{"compound": "RuLaSbO6 (11-20) surface", "space_group": "P312", "system": "slab thickness = 10.5 Å", "method": "r²SCAN", "largest atomic spin magnetic moment [μB]": 1.159}
{"compound": "Mg3Y4Co2", "space_group": "P2/m", "method": "HSE06", "calculated bandgap energy [eV]": 0.0}
{"compound": "Ta2MoCo9", "space_group": "P4/mmm", "system": "Cu substituting for Co (site 3 of 4), 1 in 36", "method": "HSEsol", "electronic density of states near the Fermi level (within about 0.4 eV) [states/eV per atom]": 0.447}
{"compound": "GaIn3P4", "space_group": "P-4m2", "system": "Pb at the Ga position, 1/4 substitution", "method": "HLE17", "calculated largest spacing between adjacent energy levels near the Fermi level [eV]": 0.491, "calculated energy of the lowest unoccupied state relative to the highest occupied state [eV]": 0.000, "experiment": "In0.75Ga0.25P (P63mc): band gap = 1.6 eV (nanostructure, 10 K, photoluminescence assigned to band-to-band emission)"}
{"compound": "MnMoF5", "space_group": "C2/c", "method": "r²SCAN", "largest atomic spin magnetic moment [μB]": 4.590}
{"compound": "Ti4ZrHfN6", "space_group": "P3m1", "system": "neutral vacancy on the N sublattice (site 2 of 6), 48-atom supercell, referenced to the pure elements", "method": "GGA-PBEsol", "defect formation enthalpy ΔHf [eV]": 3.1}
{"compound": "galena (PbS)", "system": "Ni at the Pb position, 1/16 substitution", "method": "r²SCAN", "ΔE_sub [eV]": 1.5}
{"compound": "Pd2PtY3Mg3", "space_group": "P31m", "system": "Sn at the Mg position, 1/9 substitution", "method": "GGA-PBEsol", "ΔE_sub [eV]": -0.9}